| compound | symmetry | case | measured | theory | remark | result |
|---|---|---|---|---|---|---|
| Ge2SbGaTe5 | P3m1 | +0.75% biaxial strain in the (0001) plane | - | rev-vdW-DF2 | doubtful | cell length c 16.58 Å |
| InSb2AlN4 | No. 156 | - | - | DFT-PBE | doubtful | cell length c 13.21 Å; Sb-site bond length averaged over the 4 nearest neighbours 2.372 Å |
| MnIn2TiO6 | No. 187 | -2% strain applied along the [11-20] axis | - | DFT (LDA) | - | cell length c 11.98 Å; density ρ 6.301 g cm⁻³; avg. NN distance rNN 1.965 Å; shortest O–X distance (X in the first shell) 1.890 Å; distance from O to its farthest first-shell neighbor 2.224 Å; mean transverse strain ε_trans 0.721 % |
| ScNi5 | No. 191 | -1.2% equibiaxial strain in (10-10) | unstrained ScNi5 (P6/mmm): a = 4.69, c = 3.887 Å (diffraction) | DFT-PBE | - | cell length c 3.916 Å; density ρ 7.366 g cm⁻³; avg. NN distance rNN 2.428 Å; shortest Ni–X distance (X in the first shell) 2.346 Å; distance from Ni to its farthest first-shell neighbor 2.397 Å; εzz (z normal to the (10-10) plane) 0.994 % |
| ordered RuGe0.25Si0.75 | No. 146 | +1.5% equibiaxial strain in (11-20) | - | DFT-PBE | - | cell length c 8.473 Å; density ρ 8.386 g cm⁻³; avg. NN distance rNN 2.412 Å; shortest Ge–X distance (X in the first shell) 2.460 Å; distance from Ge to its farthest first-shell neighbor 3.028 Å; εzz (z normal to the (11-20) plane) -1.017 % |
| NaMo3Se3 | P63/m | -0.5% biaxial strain in the (11-20) plane | unstrained NaMo3Se3 (P63/m): c = 4.49 Å | DFT-PBE | - | cell length c 4.487 Å; density ρ 6.005 g cm⁻³; avg. NN distance rNN 2.725 Å; shortest Na–X distance (X in the first shell) 3.262 Å; distance from Na to its farthest first-shell neighbor 3.669 Å; εzz (z normal to the (11-20) plane) 0.485 % |
| tetragonal Zn3P2 | - | -3% equibiaxial strain in (100) | unstrained Zn3P2 (tetragonal, P42/nmc): a = 8.113, c = 11.473 Å, density = 4.55 g/cm³ (286 K) | DFT-PBEsol | - | cell length c 10.89 Å; density ρ 4.968 g cm⁻³; avg. NN distance rNN 2.319 Å; shortest P–X distance (X in the first shell) 2.281 Å; distance from P to its farthest first-shell neighbor 2.529 Å; εzz (z normal to the (100) plane) 2.352 % |
| Sn5Si7 | No. 156 | +1.6% equibiaxial strain in (10-10) | - | DFT-PBE | - | cell length c 21.14 Å; density ρ 4.045 g cm⁻³; avg. NN distance rNN 2.517 Å; shortest Sn–X distance (X in the first shell) 2.595 Å; distance from Sn to its farthest first-shell neighbor 2.906 Å; εzz (z normal to the (10-10) plane) -1.214 % |
| P2Se3 | No. 14 | +2.4% strain applied along the [100] axis | - | PBE+D3(BJ) | doubtful | cell length c 8.309 Å |
| NaLiTa2O6 | R3 | -1.5% uniaxial strain along [11-20] | - | DFT-PBE | - | cell length c 13.95 Å; density ρ 6.994 g cm⁻³; avg. NN distance rNN 1.991 Å; shortest O–X distance (X in the first shell) 1.922 Å; distance from O to its farthest first-shell neighbor 2.303 Å; mean transverse strain ε_trans 0.309 % |
| wurtzite MgO | No. 186 | -1% equibiaxial strain in (10-10) | unstrained MgO (halite structure, Fm-3m): density = 3.581 g/cm³ (calculated from X-ray cell) | DFT-PBE | - | cell length c 5.062 Å; density ρ 2.785 g cm⁻³; avg. NN distance rNN 1.983 Å; shortest O–X distance (X in the first shell) 1.983 Å; distance from O to its farthest first-shell neighbor 2.000 Å; εzz (z normal to the (10-10) plane) 0.958 % |
| TiHfCN | P4/mmm | -1.6% biaxial strain in the (100) plane | - | DFT-r2SCAN | - | cell length c 4.323 Å; density ρ 9.695 g cm⁻³; avg. NN distance rNN 2.162 Å; shortest Hf–X distance (X in the first shell) 2.162 Å; distance from Hf to its farthest first-shell neighbor 2.236 Å; εzz (z normal to the (100) plane) 0.879 % |